DFT results

PBEsol run on NaCl-type thorium monosulphide (remark: doubtful) finished: mean magnitude of the group velocity on the Fermi surface = 5.383 10⁵ m/s
TM run on PtCu3 (Pm-3m), +2% biaxial strain in the (110) plane (remark: doubtful) finished: mean magnitude of the group velocity on the Fermi surface = 5.219 10⁵ m/s
LDA run on EuPd (Cmcm, no. 63) finished: mean magnitude of the group velocity on the Fermi surface = 0.367 10⁵ m/s, spin polarization around the Fermi energy = 95.46 %, maximum local spin moment = 6.660 μB
WC run on PdCd (Pm-3m, no. 221) (remark: doubtful) finished: mean magnitude of the group velocity on the Fermi surface = 7.804 10⁵ m/s
PBEsol run on indium monobismuthide (InBi) (P-6m2, no. 187) finished: mean magnitude of the group velocity on the Fermi surface = 9.772 10⁵ m/s
PBEsol run on bcc indium metal (remark: doubtful) finished: mean magnitude of the group velocity on the Fermi surface = 15.40 10⁵ m/s
PBEsol run on Ba2ZnGa (Imm2, no. 44) finished: mean magnitude of the group velocity on the Fermi surface = 3.647 10⁵ m/s
HSE06 run on HgIrLi2 (I4/mmm, no. 139) (remark: doubtful) finished: mean magnitude of the group velocity on the Fermi surface = 8.841 10⁵ m/s
v2-sregTM run on Cu3Au-type VPt3, under an applied pressure of 3 GPa (remark: doubtful) finished: mean magnitude of the group velocity on the Fermi surface = 2.748 10⁵ m/s
LDA run on NbAu2 (P6/mmm, no. 191), biaxial ε_∥ = -4.5%, (11-20) plane (remark: doubtful) finished: mean magnitude of the group velocity on the Fermi surface = 5.410 10⁵ m/s
AM05 run on BaLa2Ir (R-3m, no. 166), biaxial ε_∥ = +1%, (0001) plane (remark: doubtful) finished: mean magnitude of the group velocity on the Fermi surface = 2.908 10⁵ m/s
vdW-DF2 run on Ti3Sn (Pm-3m, no. 221), biaxial ε_∥ = +0.8%, (001) plane finished: mean magnitude of the group velocity on the Fermi surface = 1.647 10⁵ m/s, strain energy = 0.347 meV atom⁻¹, avg. in-plane stress (+ = tension) = 0.383 GPa
PBEsol run on HfPo (P6_3/mmc, no. 194) finished: mean magnitude of the group velocity on the Fermi surface = 2.235 10⁵ m/s
vdW-DF2 run on ZrTlAl2 (P4/mmm, no. 123) (remark: doubtful) finished: mean magnitude of the group velocity on the Fermi surface = 5.736 10⁵ m/s
r2SCAN run on CaZn (Cmcm, no. 63), strained +3.6% in shear between [100] and [010] (remark: doubtful) finished: mean magnitude of the group velocity on the Fermi surface = 4.946 10⁵ m/s
AM05 run on PdS (P63/mmc) (remark: doubtful) finished: mean magnitude of the group velocity on the Fermi surface = 3.573 10⁵ m/s
PBEsol run on Eu2PBr (R-3m, no. 166), [11-20] axis strained by +2%, remaining dimensions unchanged finished: mean magnitude of the group velocity on the Fermi surface = 0.438 10⁵ m/s, spin polarization around the Fermi energy = 95.85 %, maximum local spin moment = 6.570 μB, strain energy = 2.168 meV atom⁻¹, uniaxial stress σ (positive in tension) = 1.544 GPa
WC run on SiPd2 (I4/mmm, no. 139), strained +3.38% in shear between [100] and [001] (remark: doubtful) finished: mean magnitude of the group velocity on the Fermi surface = 7.936 10⁵ m/s
r2SCAN run on In2Bi (Fm-3m, no. 225) (remark: doubtful) finished: mean magnitude of the group velocity on the Fermi surface = 5.647 10⁵ m/s
PBEsol run on hcp cobalt metal (P6_3/mmc, no. 194) (remark: doubtful) finished: mean magnitude of the group velocity on the Fermi surface = 3.460 10⁵ m/s
HSE06 run on CaIn2Sb (P4/mmm, no. 123) (remark: doubtful) finished: mean magnitude of the group velocity on the Fermi surface = 7.589 10⁵ m/s
vdW-DF run on RuIr (P-3m1, no. 164) finished: mean magnitude of the group velocity on the Fermi surface = 4.805 10⁵ m/s
SCAN run on Sr2PdCd (P4/mmm, no. 123) (remark: doubtful) finished: mean magnitude of the group velocity on the Fermi surface = 5.836 10⁵ m/s
MS2 run on NiAs-type scandium monotelluride, strained +1.5% in shear between [1-100] and [11-20] (remark: doubtful) finished: mean magnitude of the group velocity on the Fermi surface = 3.120 10⁵ m/s
OFR2 run on Mn2CoPt (P4/mmm) (remark: doubtful) finished: mean magnitude of the group velocity on the Fermi surface = 3.810 10⁵ m/s
r2SCAN run on LiBi (P6_3/mmc, no. 194) finished: mean magnitude of the group velocity on the Fermi surface = 6.458 10⁵ m/s, energy relative to the P4/mmm phase = 197.2 meV atom⁻¹
optPBE-vdW run on Co2FeSi (Fm-3m, no. 225) finished: mean magnitude of the group velocity on the Fermi surface = 2.093 10⁵ m/s, spin polarization around the Fermi energy = -69.16 %, maximum local spin moment = 2.728 μB [experimental value: ordered moment = 2.6 μB (L2_1 full Heusler, for Fe, 300 K, XMCD at L2)]
LAK run on Cu2AuSn (Cmmm, no. 65), constrained to the Cu2InSn lattice (remark: doubtful) finished: mean magnitude of the group velocity on the Fermi surface = 8.668 10⁵ m/s
HSEsol run on RuPtNiAl (F-43m, no. 216) finished: mean magnitude of the group velocity on the Fermi surface = 2.174 10⁵ m/s
BEEF-vdW run on LiNbPt2 (P4/mmm) (remark: doubtful) finished: mean magnitude of the group velocity on the Fermi surface = 5.199 10⁵ m/s
HSE06 run on CaAl2Sb (P4/mmm, no. 123), constrained to the CaIn2Sb lattice (remark: doubtful) finished: mean magnitude of the group velocity on the Fermi surface = 7.137 10⁵ m/s
HSE06 run on In2AgSb (Amm2, no. 38) finished: mean magnitude of the group velocity on the Fermi surface = 7.027 10⁵ m/s